First-principles data

- Pt2Ni2SiGe3 (space group I4mm): DFT (PBE) (remark: doubtful: it includes the strain energy of another functional's geometry) excess enthalpy over a mechanical mixture of P4mm PtNiSi2 and P4mm PtNiGe2 11.16 meV atom⁻¹
- ordered Mo0.5W0.5O3 (space group P4mm): DFT (r2SCAN) (remark: doubtful) hole effective mass (harmonic mean over directions) 1.606 m₀
- MoSTe (space group Cm), two-dimensional (2D) nanosheet, 1-layer slab: PBE+D2 (remark: doubtful: it includes the strain energy of another functional's geometry) formation energy from the elements -0.47 eV atom⁻¹
- Na4ZrCO6 (space group C2): DFT (PBE) cell volume per atom 14.7 Å^3/atom
- ScZrGa2 (110) (space group Pmmm), 4.8 Å thin film: DFT (PBEsol) average DOS within approximately ±0.2 eV of the Fermi level 1.005 states/eV per atom
- ordered GaTe0.5Se0.5 (space group P3m1), two-dimensional (2D) nanosheet, 1-layer slab: r2SCAN+D3(BJ) (remark: doubtful) valence band maximum below the vacuum level 5.33 eV
- GaAl3P3As (space group Cm), neutral Al vacancy (next to 2 As and 2 P), under -1% of biaxial strain in the (001) plane (on the ordered crystal's own axes), 32-atom cell, from the pure elements: PET-OMat-S (machine-learned potential) E_form 4.04 eV
- TaS2 (space group R-3m), two-dimensional (2D) nanosheet, layer count 3: PBE+D3(BJ) workfunction 5.07 eV [expt.: TaS2 (P63/mmc): work function 5.6 eV]
- ordered WS1.25Se0.75 (space group Pm), neutral tungsten self-interstitial (W_{i}), 24-atom supercell, referenced to the pure elements: DFT-LDA (remark: doubtful: it includes the strain energy of another functional's geometry) E_form 3.81 eV
- Y2AlInN4 (space group Pmm2): DFT (PBEsol) (remark: doubtful) hole effective mass (harmonic mean over directions) 0.538 m₀
- ordered SnS1.5Se0.5 (space group P3m1): DFT-LDA theoretical widest DOS gap near the Fermi level E_F 0.437 eV, theoretical energy separation between the highest filled and lowest empty states 0.437 eV
- PtCuSn2 (010) (space group Pnnm), 14.1 Å thin film: DFT (PBE) workfunction 4.28 eV